DFT results

Compound  Space group  System  Theory  Remark  Result  measured
iron lead germanide Fe5Pb2Ge  I4/mmm, no. 139  -  r²SCAN  doubtful: it includes the strain energy of another functional's geometry  formation energy per atom 0.59 eV per atom  -
sodium lithium molybdenum oxide NaLi2MoO4  I-42m, no. 121  -  HSE  -  net spin moment 0.12 μB/atom  -
pyrite-type germanium oxide  -  -  r²SCAN  -  mean atomic volume 8.6 Å^3/atom  GeO2 (P42/mnm): volume 9.26 Å³/atom (diffraction)
PdAuIn intermetallic  I4mm, no. 107  -  HSE  -  density of states within about 0.2 eV of the Fermi energy 0.270 states/eV per atom; avg. Fermi velocity v_F 13.56 10⁵ m/s  -
LiNbO3-type zinc metagermanate  R3c, no. 161  -  MS-B86bl  -  mean atomic volume 9.8 Å^3/atom  -
SnS (tin(II) sulfide)  P21/m, no. 11  biaxially strained by +3% in the (010) plane  PET-MAD-S 1.6 (machine-learned potential)  -  strain energy 4.770 meV/atom; average in-plane stress (tensile positive) 0.898 GPa  -
C7H4BrNS  P21, no. 4  -  DD-r2SCANH  -  calculated direct gap E_g,dir 4.766 eV  -
titanium niobium silicide TiNbSi4  C2/m, no. 12  -  GGA-PBEsol  -  mean atomic volume 14.3 Å^3/atom  -
Ag3CuRu2 intermetallic  Amm2, no. 38  -  SevenNet-l3i5 (machine-learned potential)  -  mean atomic volume 15.6 Å^3/atom  -
ordered In0.4Ga0.6As0.6Sb0.4  R3m, no. 160  under uniaxial strain of +0.75% in the [0001] direction  PET-OMat-S+D3(BJ) (machine-learned potential)  -  strain energy 0.456 meV/atom; uniaxial stress σ (positive in tension) 0.687 GPa  -
Ti2Ni7 intermetallic  Fmmm, no. 69  -  rMS-RPBEl  -  density of states within about 0.2 eV of the Fermi energy 0.959 states/eV per atom  -
magnesium zirconium nitride MgZr4N5  Immm, no. 71  biaxially strained by -1.5% in the (001) plane  GGA-PBEsol  -  mean atomic volume 11.3 Å^3/atom  -
tetragonal calcium titanium oxide  I4/mcm, no. 140  under uniaxial strain of -2.25% in the [001] direction, other dimensions fixed  HSE  -  calculated energy band gap 3.86 eV  unstrained CaTiO3 (Pnma): band gap 3.49 eV
Cl2Po  P4/mmm, no. 123  starting symmetry: Pmmm  PET-MAD-S 1.6 (machine-learned potential)  -  elastic constant C11 94.21 GPa; elastic constant C12 19.44 GPa; elastic constant C13 35.93 GPa; elastic constant C33 101.4 GPa; elastic constant C44 -8.86 GPa; ΔE relative to P4/mmm 0.00 meV/atom  -
cadmium beryllium selenide Cd3BeSe4  R3m, no. 160  -  r²SCAN  -  hole effective mass (harmonic mean over directions) 0.303 m0; G_VRH 15.87 GPa; Hill Young's modulus E_H 43.40 GPa; elastic constant C11 71.08 GPa; elastic constant C12 42.57 GPa  -
H3Se2  P1, no. 1  -  HSE06+D3  doubtful  hole effective mass (harmonic mean over directions) 2.776 m0  -
Pt6AgAu intermetallic  P4/mmm, no. 123  biaxially strained by -3% in the (001) plane  PET-OMat-S (machine-learned potential)  -  mean atomic volume 15.8 Å^3/atom  -
Ti2Al2WRu3 intermetallic  P4mm, no. 99  -  rev-vdW-DF2  doubtful: it includes the strain energy of another functional's geometry  formation energy per atom -0.49 eV per atom  -
Mo2ReSSe5  Cm  -  vdW-DF  -  density of states within about 0.2 eV of the Fermi energy 0.579 states/eV per atom  -
GeNi3S4  Pmm2, no. 25  -  GGA-PBEsol  -  elastic Debye temperature θ_D 296.6 K  -
AgCu2Sn4 intermetallic  R-3m, no. 166  -  PET-OMat-S (machine-learned potential)  without LO-TO splitting  highest Γ-point phonon frequency 166 1/cm  -
HfNbSi2TaW  Ama2, no. 40  -  GGA-PBEsol  -  density of states within about 0.4 eV of the Fermi energy 0.635 states/eV per atom; energy difference ΔE with respect to the Cm ordered configuration 0.225 meV/atom  -
Ag2S4SbSc  P2/m, no. 10  -  r²SCAN  -  average distance from the Sb site to its 6 nearest neighbors 2.726 Å  -
As5Ga6InSb2  Imm2, no. 44  -  PET-MAD-S 1.6 (machine-learned potential)  -  formation energy per atom -0.35 eV per atom  -